crystal  space group  case  method  remark  result  experiment
SrRu2O6  P-31m  -  SCAN  -  theoretical band gap 0.00 eV  band gap = 0.4 eV (single crystal, 10 K, Ru L3 RIXS)
Hf3ZrCN3  Pmm2  -  PBEsol  -  lattice constant a 3.216 Å; lattice constant b 4.536 Å; lattice constant c 6.432 Å; density 12.05 g/cm³; mean distance to the nearest neighbour 2.256 Å  -
Cu2HgSnSeTe3  Cm  -  LDA  -  density of states within about 0.2 eV of the Fermi level 0.092 states/eV per atom  -
MgSiO3  R32  -  r2SCAN  -  mean electron mass 0.40 m_e  -
Ge2MnTe4  C2/m  -  PBEsol  -  volume 25.8 Å³/atom  -
Ag3Pt5  Amm2  on the lattice of Ag3Au5  M11-L  -  density of states within about 0.2 eV of the Fermi level 0.541 states/eV per atom  -
K2InCoO4  Cm  -  PBEsol  -  net moment 0.00 μB/atom  -
InSnF5  Immm  +1.5% biaxial strain in the (001) plane, other dimensions held  HSE06  -  theoretical smallest direct gap 4.038 eV  -
ScZnPO  R-3m  -  PBEsol  -  elastic constant C13 68.07 GPa; elastic constant C33 210.7 GPa; elastic constant C44 61.82 GPa; Poisson's ratio (Hill average) 0.279; longitudinal speed of sound in a polycrystal 6.509 km/s; transverse speed of sound in a polycrystal 3.602 km/s  -
V2Si  I4/mcm  -  optPBE-vdW  without LO-TO splitting  top optical phonon 492 cm-1  -
BeCd2ZnSe4  R3m  -  HISS  -  theoretical band gap 2.31 eV  -
Fe3Si  Fm-3m  -2.4% uniaxial strain along [001], other dimensions held  LDA  -  net moment 0.95 μB/atom  unstrained Fe3Si (Fm-3m): saturation moment per atom = 1.2 μB (saturation magnetization)
SnPtS2Se2  C2/m  +1.6% uniaxial strain along [001], other dimensions held  HSE06+D3(BJ)  -  lowest optical phonon at the zone centre (negative if imaginary) 87.75 cm⁻¹  -
Ba2IrNi  R3m  -  r2SCAN+D3(BJ)  without LO-TO splitting  top optical phonon 225 cm-1  -
HfZrTiSe6  P312  at 1 GPa  rVV10  -  lowest optical phonon at the zone centre (negative if imaginary) 59.04 cm⁻¹  -
Sc2CO  R-3m  -  optB86b-vdW  doubtful: it includes the strain energy of another functional's geometry  energy of formation -1.97 eV/atom  -
Al4N3P  Pm  -  PBEsol  without LO-TO splitting  top optical phonon 710 cm-1  -
BaCu3Si  R3m  -  HSE06  -  density of states within about 0.2 eV of the Fermi level 0.249 states/eV per atom  -
RbK3Zn2As2H2  Pm  -1.2% uniaxial strain along [001]  r2SCAN  -  longest distance from As to its first shell of neighbours 2.413 Å; mean transverse strain 0.247 %  -
Zn4Se3SF4  P1  -  r2SCAN+D3(BJ)  doubtful: it includes the strain energy of another functional's geometry  energy of formation -1.45 eV/atom  -
Sc2InAl2GaN6  Pm  -  SevenNet-l3i5 (machine-learned potential)  -  transverse speed of sound in a polycrystal 3.961 km/s; elastic Debye temperature 602.8 K  -
YNbP2  R-3m  -  PET-MAD-S 1.6 (machine-learned potential)  -  lowest optical phonon at the zone centre (negative if imaginary) 128.6 cm⁻¹  -
AgC2N3  Pnma  -2% uniaxial strain along [001]  B1WC  -  theoretical band gap 4.90 eV  -
Sc2Co4BCSi2  Amm2  -  BEEF-vdW  -  theoretical band gap 0.00 eV  -